DFT results

Ta5NbC3N3 in Amm2 by r²SCAN → volume 11.8 Å^3/atom
Bi3Fe2NiS8 in R3m by GGA-PBE (remark: doubtful) → volume 22.3 Å^3/atom
Mg3CdZn4O8 in P3m1, trigonal by GGA-PBEsol → volume 12.3 Å^3/atom
GdGaO3 (gadolinium orthogallate) in R3c, rhombohedral by MACE-MPA-0+D3(BJ) (machine-learned potential) → volume 11.3 Å^3/atom
LaYScTl9 in P3m1, trigonal by MACE-MPA-0 (machine-learned potential) → volume 27.4 Å^3/atom
MgZn3O4 in Pm-3m, cubic by GGA-PBEsol → volume 9.7 Å^3/atom
Si2SnGe in P-4m2, tetragonal by LDA → volume 23.5 Å^3/atom
Mg2CdZnS3O in Pm, monoclinic by LDA → volume 19.2 Å^3/atom
Na2TaNbO6 in C2, monoclinic by GGA-PBE → volume 14.0 Å^3/atom
CuPt-ordered InAlP2 in R3m, rhombohedral by PET-OMat-S (machine-learned potential) → volume 23.5 Å^3/atom
HfZrTiN3 in C2 by SevenNet-0 (machine-learned potential) → volume 11.3 Å^3/atom
NbTiC2 in P4/mmm, tetragonal by GGA-PBEsol → volume 10.5 Å^3/atom
Fe2CoNi in P4/mmm, tetragonal by GGA-PBEsol → volume 11.0 Å^3/atom
InGa3Al4P6As2 in Pm, monoclinic by GFN1-xTB (tight binding) → volume 22.4 Å^3/atom
CdZn3S2Se2 in P3m1, trigonal by PET-OMat-S+D3(BJ) (machine-learned potential) → volume 22.4 Å^3/atom
alpha-lithium nitride by GGA-PBEsol → volume 10.9 Å^3/atom [measured: volume 11.36 Å³/atom (diffraction)]
Ba2SrCaTi4O12 in I4/mmm, tetragonal by BLYP → volume 12.8 Å^3/atom
orthorhombic palladium monosilicide by PET-OMAD-S (machine-learned potential) → volume 14.5 Å^3/atom [measured: volume 14.65 Å³/atom (diffraction)]
Li2CdZnP2 in R3m by WC → volume 17.1 Å^3/atom
LaZnPt4 in Cmmm, orthorhombic by SevenNet-l3i5 (machine-learned potential) → volume 18.8 Å^3/atom
NbSi in Fm-3m, cubic by PET-OMAD-S (machine-learned potential) → volume 16.6 Å^3/atom
HfNb2C3 in Immm, orthorhombic by PET-OMat-S (machine-learned potential) → volume 11.8 Å^3/atom
Ga2AlAsSb2 in Imm2, orthorhombic by PET-MAD-S 1.6 (machine-learned potential) → volume 26.9 Å^3/atom
Ag2PdSn in P21/m, monoclinic by SevenNet-l3i5 (machine-learned potential) → volume 18.3 Å^3/atom
AlIn3O6 in Cm, monoclinic by SevenNet-l3i5 (machine-learned potential) → volume 12.8 Å^3/atom
ZrSnS2Se2 in Pm by MACE-MPA-0+D3(BJ) (machine-learned potential) → volume 24.0 Å^3/atom
CdSnSb2 in R3m, rhombohedral by MACE-MPA-0 (machine-learned potential) → volume 36.0 Å^3/atom
Li2AgSb in F-43m, cubic by GGA-PBEsol → volume 17.5 Å^3/atom [measured: volume 17.83 Å³/atom (diffraction)]
Sb3As5 in R3m, rhombohedral by GGA-PBE → volume 26.0 Å^3/atom
ScF3 (scandium fluoride) in R-3c, rhombohedral by r²SCAN → volume 16.3 Å^3/atom [measured: ScF3 (Pm-3m): volume 16.15 Å³/atom (300 K, diffraction)]
altaite (lead telluride) by r²SCAN → volume 34.9 Å^3/atom [measured: volume 33.73 Å³/atom (diffraction)]
Ag2TaNbO6 in R3, rhombohedral by GGA-PBEsol → volume 12.0 Å^3/atom